Relaxed structures from a DFT study of Ba on Zr's site in ZrO2 (P21/c)

They can include metastable forms and reference structures, such as a clean host or a free molecule. Learned potentials proposed many of the starting structures, and made any amorphous part.

A periodic cell (BaO48Zr23, charge +2), relaxed in r2SCAN with forces of up to 0.44 eV/Å left:
72
Lattice="6.0144 -5.2253 -5.2696 6.0144 5.2253 -5.2696 3.4302 0 10.5104" pbc="T T T"
O 8.518 0.861 -7.056
Zr 10.305 -0.248 -6.926
O 9.085 -1.759 -5.978
O 11.005 1.141 -5.413
O 6.161 -1.139 -5.261
O 11.478 -1.283 -5.154
O 7.062 -3.209 -4.492
Zr 9.89 2.48 -4.467
O 8.001 1.834 -4.423
Zr 9.988 -2.26 -4.157
Zr 4.753 -2.39 -4.105
Zr 6.861 0.203 -3.783
Zr 12.15 0.237 -3.737
O 8.619 -0.921 -3.473
O 5.31 1.26 -2.769
O 10.579 1.413 -2.772
O 5.192 -3.828 -2.645
O 5.873 -1.317 -2.563
O 10.992 -1.263 -2.551
O 5.725 3.736 -2.541
O 7.687 0.9 -1.88
O 12.929 0.931 -1.859
O 7.796 -4.303 -1.709
O 2.51 0.912 -1.73
Zr 9.373 -0.199 -1.551
Zr 4.268 -0.239 -1.532
Zr 6.53 -2.856 -1.201
Zr 6.48 2.36 -1.15
O 8.202 3.522 -0.871
O 8.217 -1.697 -0.839
O 2.92 -1.625 -0.688
O 4.849 1.272 -0.104
O 10.075 1.287 -0.139
O 5.389 -1.344 0.041
O 10.506 -1.236 0.092
O 7.234 1.712 0.744
O 7.237 -3.471 0.786
O 12.479 1.645 0.766
Zr 8.975 2.789 1.048
Zr 8.917 -2.343 1.086
Ba 1.53 -0.28 1.37
Zr 11.2 0.218 1.503
Zr 6.016 0.268 1.465
O 7.684 -0.876 1.806
O 7.791 4.296 1.822
O 12.812 -1.002 1.855
O 3.809 -1.138 2.165
O 9.626 -3.863 2.512
O 9.602 1.34 2.463
O 4.386 1.421 2.516
O 10.036 -1.276 2.671
O 10.114 3.859 2.683
O 5.095 -1.149 2.909
O 6.766 0.981 3.349
Zr 8.434 -0.173 3.702
Zr 8.544 4.932 3.656
Zr 10.796 -2.655 3.972
Zr 3.411 -0.094 4.012
Zr 10.683 2.366 4.071
Zr 5.691 -2.9 4.219
Zr 5.591 2.448 4.163
O 7.263 -1.662 4.488
O 7.187 3.605 4.465
O 9.402 -3.804 5.147
O 9.153 1.286 5.093
O 9.487 3.811 5.145
O 4.074 1.34 5.255
O 4.527 -1.257 5.444
O 6.411 1.643 6.017
Zr 8.064 2.795 6.314
Zr 5.222 0.213 6.855
O 6.892 -0.97 7.173

A periodic cell (BaO48Zr23, charge +2), relaxed in r2SCAN with forces of up to 0.39 eV/Å left:
72
Lattice="6.0144 -5.2253 -5.2696 6.0144 5.2253 -5.2696 3.4302 0 10.5104" pbc="T T T"
O 8.511 0.849 -7.051
Zr 10.245 -0.31 -6.869
O 8.986 -1.87 -5.926
O 10.986 1.153 -5.462
O 6.256 -1.32 -5.181
O 11.395 -1.3 -5.161
Zr 9.839 2.458 -4.499
O 7.938 1.884 -4.436
Zr 4.739 -2.489 -4.145
Zr 9.885 -2.298 -4.074
Zr 6.852 0.21 -3.783
Zr 12.131 0.213 -3.793
O 8.703 -0.694 -3.55
O 7.982 -3.058 -2.995
O 5.28 1.29 -2.759
O 10.571 1.423 -2.805
O 5.254 -3.865 -2.682
O 5.824 -1.287 -2.589
O 5.721 3.781 -2.55
O 10.954 -1.28 -2.537
O 7.971 -4.123 -1.953
O 12.908 0.97 -1.959
O 7.668 0.966 -1.898
O 2.46 0.867 -1.723
Zr 14.551 -0.218 -1.577
Zr 9.357 -0.146 -1.565
Zr 4.236 -0.239 -1.55
Zr 6.498 -2.77 -1.256
Zr 6.432 2.39 -1.157
Zr 11.701 2.299 -1.084
O 8.142 3.681 -0.859
O 8.151 -1.587 -0.809
O 2.889 -1.628 -0.712
O 10.061 1.309 -0.164
O 4.846 1.258 -0.105
O 5.374 -1.368 0.006
O 10.479 -1.243 0.093
O 7.311 -3.611 0.596
O 12.467 1.579 0.723
O 7.263 1.704 0.698
Zr 8.899 -2.362 1.034
Zr 8.953 2.824 1.06
Ba 1.437 -0.124 1.213
Zr 6.046 0.275 1.434
Zr 11.178 0.192 1.502
O 7.636 -0.962 1.834
O 7.737 4.261 1.841
O 12.767 -1.053 1.911
O 3.752 -1.126 2.091
O 9.626 -3.873 2.418
O 9.595 1.332 2.443
O 4.495 1.372 2.516
O 9.998 -1.304 2.676
O 10.084 3.873 2.671
O 5.049 -1.186 2.833
O 6.83 0.99 3.321
Zr 8.426 -0.223 3.709
Zr 10.66 -2.732 3.968
Zr 3.528 -0.149 3.977
Zr 10.653 2.361 4.055
Zr 5.627 2.457 4.148
O 7.252 -1.666 4.504
O 7.148 3.684 4.517
O 9.283 -3.886 5.013
O 9.151 1.189 5.098
O 9.46 3.747 5.125
O 4.096 1.333 5.19
O 4.549 -1.274 5.412
O 6.425 1.626 5.996
Zr 8.048 2.804 6.327
Zr 5.238 0.198 6.84
O 6.873 -1.008 7.155

A periodic cell (BaO96Zr47, charge +2), relaxed in r2SCAN with forces of up to 0.14 eV/Å left:
144
Lattice="-4.2916 10.4506 -5.2504 -4.2916 -10.4506 -5.2504 -6.8758 0 10.5295" pbc="T T T"
O -8.839 -1.436 -7.761
O -6.913 -4.298 -7.089
O -6.634 1.097 -7.103
Zr -10.297 -0.189 -6.801
Zr -8.145 -2.823 -6.367
Zr -8.133 2.466 -6.379
O -6.428 -1.562 -6.075
O -6.437 3.61 -5.951
O -4.541 -3.956 -5.374
O -4.545 6.432 -5.372
O -9.674 1.285 -5.309
O -4.467 1.307 -5.24
O -9.194 -1.256 -5.137
O -7.324 -3.489 -4.473
O -7.279 1.636 -4.531
O -7.373 6.905 -4.447
Zr -5.557 -7.682 -4.125
Zr -10.767 -2.376 -4.15
Zr -5.642 -2.39 -4.105
Zr -5.653 2.855 -4.106
Zr -5.696 8.052 -4.143
Zr -8.495 -5.012 -3.749
Zr -3.404 -5.004 -3.712
Zr -8.536 0.222 -3.725
Zr -8.569 5.433 -3.7
Zr -3.442 5.42 -3.727
Zr -3.359 0.251 -3.634
O -6.802 -6.151 -3.431
O -6.825 -0.897 -3.402
O -6.871 4.294 -3.359
O -11.992 -0.902 -3.341
O -10.079 -3.892 -2.768
O -4.98 -3.855 -2.74
O -10.128 1.324 -2.682
O -4.961 1.365 -2.681
O -4.995 6.523 -2.747
O -4.993 -9.042 -2.635
O -4.475 -6.488 -2.502
O -9.631 -1.343 -2.513
O -4.506 -1.315 -2.48
O -9.646 3.861 -2.458
O -4.478 3.904 -2.501
O -7.751 -4.338 -1.853
O -2.626 -4.29 -1.837
O -7.774 0.909 -1.82
O -2.589 0.952 -1.824
O -7.788 6.124 -1.802
O -12.987 0.875 -1.66
Zr -6.07 -5.456 -1.516
Zr -11.203 -0.211 -1.497
Zr -6.047 -0.198 -1.494
Zr -6.072 5.017 -1.506
Zr -8.897 -2.813 -1.146
Zr -3.857 -2.825 -1.085
Zr -8.963 2.387 -1.073
Zr -3.811 2.423 -1.073
Zr -8.961 7.633 -1.084
O -7.234 -1.727 -0.797
O -2.27 -1.615 -0.762
O -7.257 3.491 -0.779
O -2.078 3.526 -0.819
O -7.262 8.761 -0.761
O -7.268 -6.925 -0.738
O -12.529 -1.62 -0.669
O -12.441 3.358 -0.599
O -10.453 -4.055 -0.189
O -5.427 -3.974 -0.092
O -5.377 1.288 -0.087
O -10.54 6.484 -0.083
O -5.384 6.512 -0.121
O -10.598 1.256 -0.022
O -10.038 -6.513 0.116
O -4.909 -6.52 0.131
O -10.058 -1.348 0.095
O -4.911 3.962 0.111
O -4.953 -1.266 0.151
O -10.059 3.952 0.19
O -8.2 -8.75 0.847
O -8.198 -3.535 0.814
Zr -11.596 -2.765 0.816
O -8.205 1.719 0.817
O -3.01 1.701 0.792
O -8.208 6.971 0.835
O -13.486 -3.37 0.883
Zr -6.474 -7.661 1.127
Zr -6.482 -2.413 1.136
Zr -6.457 2.819 1.102
Ba -14.023 -0.12 1.283
Zr -11.557 2.899 1.283
Zr -9.314 -5.062 1.535
Zr -9.373 0.244 1.508
Zr -4.238 0.218 1.537
Zr -9.373 5.483 1.557
O -7.707 -0.911 1.826
O -7.674 4.336 1.811
O -12.774 4.445 1.814
O -2.567 -0.913 1.865
O -7.706 -6.216 1.953
O -11.707 -1.153 2.168
O -13.462 2.148 2.391
O -10.887 -3.841 2.491
O -5.832 1.323 2.516
O -10.966 6.587 2.53
O -5.857 -3.925 2.55
O -10.94 1.349 2.613
O -10.534 -6.535 2.716
O -5.316 3.852 2.717
O -5.362 -1.363 2.756
O -10.472 3.91 2.803
O -10.412 -1.216 2.886
O -8.633 0.882 3.435
O -3.483 0.893 3.439
O -8.636 -4.444 3.506
O -8.59 6.141 3.491
Zr -12.123 -5.424 3.744
Zr -6.913 -0.215 3.729
Zr -6.874 4.957 3.657
Zr -6.906 -5.51 3.823
Zr -12.114 5.017 3.781
Zr -9.918 -7.963 4.026
Zr -11.922 -0.17 4.054
Zr -9.93 7.609 4.117
Zr -9.774 -2.951 4.229
Zr -9.785 2.412 4.207
Zr -4.662 2.371 4.161
O -8.074 3.488 4.426
O -8.153 -1.724 4.454
O -11.303 -9.1 5.068
O -6.238 1.265 5.129
O -11.132 8.988 5.184
O -10.877 -6.501 5.389
O -5.799 -1.264 5.374
O -10.925 3.918 5.415
O -10.894 -1.286 5.48
O -9.06 -3.51 6.075
O -9.019 1.721 6.075
Zr -7.337 2.845 6.333
Zr -7.34 -2.382 6.364
Zr -5.115 0.204 6.793
O -8.524 4.412 7.035
O -8.553 -0.909 7.131
O -6.669 1.363 7.712
O -6.2 -1.33 7.967
Zr -7.799 -0.224 9.004

A periodic cell (BaO48Zr23, charge +2), relaxed in HSE06 with forces of up to 0.25 eV/Å left:
72
Lattice="6.0144 -5.2253 -5.2696 6.0144 5.2253 -5.2696 3.4302 0 10.5104" pbc="T T T"
O 8.514 0.855 -7.073
Zr 10.233 -0.306 -6.872
O 8.971 -1.872 -5.905
O 10.982 1.156 -5.461
O 6.245 -1.33 -5.171
O 11.38 -1.295 -5.155
O 7.955 1.858 -4.458
Zr 9.84 2.464 -4.503
Zr 4.735 -2.487 -4.146
Zr 9.884 -2.287 -4.071
Zr 6.859 0.208 -3.781
Zr 12.136 0.219 -3.79
O 8.703 -0.694 -3.528
O 7.978 -3.094 -2.99
O 5.292 1.287 -2.767
O 10.591 1.424 -2.813
O 5.25 -3.854 -2.675
O 5.818 -1.287 -2.59
O 10.945 -1.278 -2.53
O 5.698 3.772 -2.537
O 7.974 -4.111 -1.968
O 12.917 0.973 -1.968
O 7.669 0.974 -1.903
O 2.469 0.878 -1.74
Zr 4.234 -0.24 -1.556
Zr 14.548 -0.229 -1.579
Zr 9.352 -0.142 -1.567
Zr 6.5 -2.762 -1.257
Zr 6.435 2.387 -1.152
Zr 11.713 2.296 -1.085
O 8.152 -1.585 -0.807
O 8.139 3.689 -0.843
O 2.893 -1.625 -0.707
O 10.075 1.313 -0.173
O 4.871 1.253 -0.112
O 5.37 -1.37 0.001
O 10.467 -1.24 0.102
O 7.313 -3.615 0.585
O 12.47 1.572 0.708
O 7.271 1.704 0.692
Zr 8.893 -2.359 1.03
Zr 8.954 2.83 1.058
Ba 1.413 -0.143 1.223
Zr 6.055 0.286 1.439
Zr 11.182 0.194 1.501
O 7.635 -0.962 1.838
O 12.765 -1.054 1.918
O 7.733 4.256 1.854
O 3.757 -1.141 2.117
O 9.639 -3.868 2.411
O 9.614 1.34 2.435
O 4.512 1.382 2.507
O 9.988 -1.304 2.683
O 10.078 3.877 2.675
O 5.017 -1.176 2.828
O 6.838 0.997 3.316
Zr 8.42 -0.225 3.708
Zr 10.657 -2.732 3.966
Zr 3.52 -0.149 3.983
Zr 10.659 2.359 4.058
Zr 5.629 2.458 4.148
O 7.253 -1.664 4.509
O 7.139 3.683 4.529
O 9.291 -3.891 5.005
O 9.167 1.177 5.089
O 9.45 3.734 5.124
O 4.102 1.335 5.18
O 4.535 -1.264 5.417
O 6.427 1.622 5.988
Zr 8.039 2.799 6.327
Zr 5.241 0.201 6.847
O 6.872 -1.006 7.161

A periodic cell (BaO48Zr23, charge +2), relaxed in DD-RSH-CAM with forces of up to 0.18 eV/Å left:
72
Lattice="6.0144 -5.2253 -5.2696 6.0144 5.2253 -5.2696 3.4302 0 10.5104" pbc="T T T"
O 8.523 0.862 -7.099
Zr 10.23 -0.303 -6.868
O 8.96 -1.864 -5.889
O 10.986 1.164 -5.464
O 6.23 -1.337 -5.167
O 11.365 -1.291 -5.142
O 7.983 1.815 -4.499
Zr 9.85 2.469 -4.504
Zr 4.733 -2.484 -4.145
Zr 9.88 -2.276 -4.061
Zr 6.856 0.203 -3.784
Zr 12.143 0.221 -3.794
O 8.692 -0.707 -3.503
O 7.988 -3.103 -2.984
O 5.303 1.282 -2.781
O 10.609 1.423 -2.823
O 5.264 -3.853 -2.681
O 5.809 -1.288 -2.585
O 10.931 -1.277 -2.517
O 5.679 3.762 -2.522
O 7.989 -4.094 -1.965
O 12.926 0.979 -1.979
O 7.677 0.992 -1.923
O 2.481 0.893 -1.763
Zr 4.229 -0.241 -1.559
Zr 14.539 -0.238 -1.576
Zr 9.343 -0.143 -1.562
Zr 6.504 -2.761 -1.261
Zr 6.435 2.383 -1.146
O 8.143 -1.576 -0.796
O 8.13 3.698 -0.826
O 2.884 -1.612 -0.689
O 10.088 1.318 -0.185
O 4.893 1.248 -0.124
O 5.358 -1.372 0.001
O 10.454 -1.239 0.112
O 7.319 -3.62 0.578
O 12.48 1.565 0.69
O 7.283 1.694 0.679
Zr 8.892 -2.357 1.03
Zr 8.951 2.834 1.062
Ba 1.377 -0.136 1.25
Zr 6.064 0.291 1.44
Zr 11.188 0.196 1.495
O 7.628 -0.97 1.849
O 12.761 -1.059 1.93
O 7.724 4.243 1.871
O 3.748 -1.155 2.139
O 9.657 -3.862 2.4
O 9.631 1.345 2.423
O 4.527 1.386 2.492
O 9.977 -1.3 2.69
O 10.069 3.887 2.685
O 5.003 -1.17 2.834
O 6.847 1.004 3.303
Zr 8.415 -0.228 3.711
Zr 10.655 -2.73 3.96
Zr 3.513 -0.148 3.99
Zr 10.661 2.356 4.055
Zr 5.633 2.456 4.144
Zr 5.708 -2.936 4.177
O 7.244 -1.656 4.52
O 7.133 3.687 4.543
O 9.3 -3.894 4.989
O 9.182 1.17 5.078
O 9.443 3.72 5.132
O 4.113 1.34 5.167
O 4.515 -1.259 5.426
O 6.435 1.61 5.973
Zr 8.026 2.797 6.33
Zr 5.241 0.202 6.843
O 6.865 -1.016 7.173
